Crystal & Space group & Theory & K$_{0}$ [GPa] & observed \\
\hline
trigonal Ni$_{2}$Pd & P$\bar{3}$m1, No. 164 & EAM (force field) & 145 & - \\
tetragonal AlCo & P4/mmm, No. 123 & EAM (force field) & 157 & AlCo (Pm-3m): bulk modulus = 162 GPa \\
monoclinic GeN$_{4}$SiSn & Cm, No. 8 & PET-OMat-S (machine-learned potential) & 198 & - \\
cubic Al$_{4}$CuNi$_{3}$ & Im$\bar{3}$m, No. 229 & EAM (force field) & 77 & - \\
orthorhombic Hf$_{2}$N$_{4}$TiV & Cmmm, No. 65 & PET-OMat-S (machine-learned potential) & 246 & - \\
3C-Ag & - & DFT (PBEsol) & 119 & bulk modulus = 101 GPa \\
rhombohedral CsFLaN & R3m, No. 160 & PET-MAD-S 1.6+D3(BJ) (machine-learned potential) & 53 & - \\
CoPtNi2Si4 & Pm & PET-OMat-S (machine-learned potential) & 174 & - \\
hexagonal C$_{3}$Mo$_{2}$W & P$\bar{6}$m2, No. 187 & PET-OMat-S (machine-learned potential) & 356 & - \\
monoclinic La$_{7}$PdRuTe$_{2}$ & Cm, No. 8 & PET-MAD-S 1.6 (machine-learned potential) & 43 & - \\
rhombohedral LiNaO$_{6}$Ta$_{2}$ & R3, No. 146 & MACE-MPA-0 (machine-learned potential) & 103 & - \\
monoclinic AlGaInP$_{3}$ & Cm, No. 8 & PET-MAD-S 1.6 (machine-learned potential) & 74 & - \\
GeZnSnO4 & Imma & SevenNet-0 (machine-learned potential) & 117 & - \\
fcc Au & - & DFT (PBEsol) & 177 & bulk modulus = 166 GPa (fcc) \\
cubic ordered Sc$_{0.25}$Al$_{0.75}$N & Pm$\bar{3}$m, No. 221 & DFT (PBEsol) & 242 & - \\
GaAl5Sb5As & Pm & SevenNet-l3i5 (machine-learned potential) & 48 & - \\
Sc2InGaO6 & P-3m1 & MACE-MPA-0 (machine-learned potential) & 148 & - \\
trigonal ordered W$_{0.5}$Mo$_{0.5}$Al$_{5}$ & P312, No. 149 & EAM (force field) & 69 & - \\
tetragonal ordered LiMg$_{0.5}$Hg$_{0.5}$ & P4/mmm, No. 123 & MACE-MPA-0 (machine-learned potential) & 30 & - \\
1T-HfSe2 & P-3m1 & PET-OMat-S+D3(BJ) (machine-learned potential) & 40 & - \\
Pb5S3Te2 & R-3m & MACE-MPA-0 (machine-learned potential) & 43 & - \\
trigonal Al$_{2}$CdHfO$_{6}$ & P$\bar{3}$m1, No. 164 & DFT (PBE) & 172 & - \\
cubic AuCo$_{3}$ & Pm$\bar{3}$m, No. 221 & PET-OMat-S (machine-learned potential) & 181 & - \\
Si3C & Imm2 & DFT (r2SCAN) & 136 & - \\